Computed values

Task: estimate the DFT-PBEsol result for NbMoN2 (space group P3m1).
Answer: volume 12.3 Å³/atom

Q: What does PET-OMat-S (machine-learned potential) give for V₃GeS₄O (space group P-6m2)?
A: The volume is 18.9 Å³/atom.

Q: What does PET-OMAD-S (machine-learned potential) give for Ti₂NbVN₄ (space group Pmmm)?
A: The volume is 9.4 Å³/atom.

Q: What does DFT-r2SCAN give for CsCl-type RuSi (space group Pm-3m)?
A: The volume is 12.4 Å³/atom.

Task: estimate the DFT (LDA) result for Sr₂HfSnO₆ (space group I4/m).
Answer: volume 13.0 Å³/atom

Task: estimate the SCAN result for LiSbO₃ (space group R-3) (biaxial ε∥ = -3%, (11-20) plane).
Answer: volume 10.7 Å³/atom
Experimentally, unstrained LiSbO3 (Pnna) has a volume of 10.78 Å³/atom (diffraction).

Task: estimate the MACE-MPA-0+D3(BJ) (machine-learned potential) result for antiperovskite Ti₃AlN (-1.5% uniaxial strain parallel to [110]).
Answer: volume 13.5 Å³/atom

Q: What does DFT-PBEsol give for VNbO₄ (space group I4₁md) (spin polarisation off)?
A: The volume is 10.6 Å³/atom.

Task: estimate the DFT-r2SCAN result for ordered Sn₀.₈₇₅Si₀.₁₂₅ (space group P3m1) (biaxial ε∥ = +0.75%, (10-10) plane).
Answer: volume 33.6 Å³/atom

Q: What does PET-OMAD-S (machine-learned potential) give for ordered Ge₀.₅SiSn₀.₅C (space group Imm2)?
A: The volume is 15.0 Å³/atom.

Q: What does rev-vdW-DF2 give for ordered W₀.₂₅Mo₀.₇₅Te₂ (space group Pmm2) (biaxial ε∥ = +1.6%, (010) plane)?
A: The volume is 26.0 Å³/atom.

Q: What does DFT-PBEsol give for ordered Sn₀.₅Si₀.₅O₂ (space group Cmmm) (biaxial ε∥ = +1%, (001) plane)?
A: The volume is 10.1 Å³/atom.

Q: What does DFT-PBE give for SiGe7 (space group Cm) (at 1 GPa)?
A: The volume is 23.1 Å³/atom.

Q: What does EAM (force field) give for L12 AuCu₃ (space group Pm-3m) (at a pressure of 4 GPa)?
A: The volume is 12.8 Å³/atom.
When AuCu3 (Pm-3m) at ambient pressure is measured, the volume is 13.08 Å³/atom (diffraction).

Q: What does DFT (LDA) give for Ti₃Cr₃S (space group Cm) (biaxial ε∥ = +2.4%, (010) plane)?
A: The volume is 13.5 Å³/atom.

Task: estimate the DFT-PBEsol result for LiSbS₂ (space group R-3m) (+2% uniaxial strain parallel to [11-20]).
Answer: volume 20.0 Å³/atom

Task: estimate the DFT-PBE result for Si3Ge2Sn (space group P3m1).
Answer: volume 24.4 Å³/atom

Task: estimate the MACE-MPA-0 (machine-learned potential) result for CdMn5S6 (space group C2/m) (remark: not the ground state).
Answer: volume 18.2 Å³/atom

Task: estimate the DFT-PBEsol result for SrMg₂Bi₂ (space group P-3m1).
Answer: volume 31.3 Å³/atom

Q: What does optB88-vdW give for InTe (space group P-6m2)?
A: The volume is 37.7 Å³/atom.
Experimentally, InTe (Fm-3m) has a volume of 29.22 Å³/atom (diffraction).

Q: What does DFT-PBEsol give for SrAl₂Si₂ (space group P-3m1)?
A: The volume is 22.2 Å³/atom.

Task: estimate the GFN1-xTB (tight binding) result for monoclinic Ga₂O₃.
Answer: volume 11.2 Å³/atom
Measurements on it find a volume of 10.44 Å³/atom (273 K, diffraction).

Q: What does DFT-PBE give for ordered Hf₀.₅Zr₀.₅O₂ (space group Cmmm) (biaxial ε∥ = +1.5%, (001) plane)?
A: The volume is 13.2 Å³/atom.

Task: estimate the PET-OMAD-S (machine-learned potential) result for VMoN₂ (space group P-6m2) (biaxial ε∥ = -1.5%, (0001) plane).
Answer: volume 8.9 Å³/atom